Calculated properties

DFT (r2SCAN) run on La2Ni3RuSb4 (P-4m2) finished: d ln M/d ln V = 1.85, incompressibility K = 108 GPa
DFT (r2SCAN) run on TaNi7As2 (I4/mmm) finished: d ln M/d ln V = 2.27, incompressibility K = 184 GPa
DFT (r2SCAN) run on ScFe4Sn6 (I-42m) finished: d ln M/d ln V = 0.97, incompressibility K = 76.5 GPa
DFT (r2SCAN) run on CuZnCr4Se8 (F-43m) finished: d ln M/d ln V = 0.54, incompressibility K = 78.7 GPa
DFT (r2SCAN) run on Co3Te4 (C2/m) finished: d ln M/d ln V = 2.32, incompressibility K = 66.2 GPa
DFT (r2SCAN) run on ThFe2Si2 (I4/mmm) finished: d ln M/d ln V = 1.59, incompressibility K = 125 GPa
DFT (r2SCAN) run on Y3CuAg (Cmcm) finished: d ln M/d ln V = -0.38, incompressibility K = 62.0 GPa
r²SCAN+rVV10 run on La6MnTe2 (P-62m) finished: d ln M/d ln V = 1.83, incompressibility K = 40.5 GPa
DFT (r2SCAN) run on YScGe (I4/mmm) finished: d ln M/d ln V = 0.30, incompressibility K = 75.9 GPa
r²SCAN+rVV10 run on Mn2HfTe4 (C2/m) finished: d ln M/d ln V = 0.20, incompressibility K = 46.3 GPa
DFT (r2SCAN) run on L12 FePd3 finished: d ln M/d ln V = 0.11, incompressibility K = 187 GPa [measured: bulk modulus 188 GPa (atomically ordered cubic (Cu3Au type), single crystal, high-pressure single-crystal neutron diffraction)]
DFT (r2SCAN) run on CoRh5Ir2 (I4/mmm) finished: d ln M/d ln V = 0.92, incompressibility K = 285 GPa
DFT (r2SCAN) run on MnPtCu2 (I4/mmm) finished: d ln M/d ln V = 0.28, incompressibility K = 166 GPa
DFT (r2SCAN) run on MnNi15Al4 (P4/mmm) finished: d ln M/d ln V = 0.89, incompressibility K = 198 GPa
r²SCAN+U run on CoAl2TeO8 (Cmmm) finished: d ln M/d ln V = 1.01, incompressibility K = 220 GPa
DFT (r2SCAN) run on Ba2YPtO6 (Fm-3m) finished: d ln M/d ln V = 0.12, incompressibility K = 148 GPa